Simulation summary

formula & space group & system & theory & remark & result & experimental value \\
\hline
TlInP$_{2}$Se$_{6}$ & P$\bar{1}$ & - & PBE0 & it relaxed far from the starting structure & cell volume per atom 30 A^3/atom & volume = 26.06 Å³/atom (175 K, diffraction) \\
BaPd(IO$_{3}$)$_{4}$ & P1 & - & MS2 & - & cell volume per atom 17 A^3/atom & volume = 16.60 Å³/atom (293 K, diffraction) \\
Bi$_{2}$Ge$_{3}$O$_{9}$ & P6$_{3}$/m & - & rVV10 & - & incompressibility 54 GPa & - \\
Zn$_{3}$In$_{2}$S$_{6}$ & P3m1 & r2SCAN+rVV10 optimized structure & B3LYP & - & theoretical direct gap E$_{g}$^dir 1.03 eV & band gap = 2.8 eV (optical absorption) \\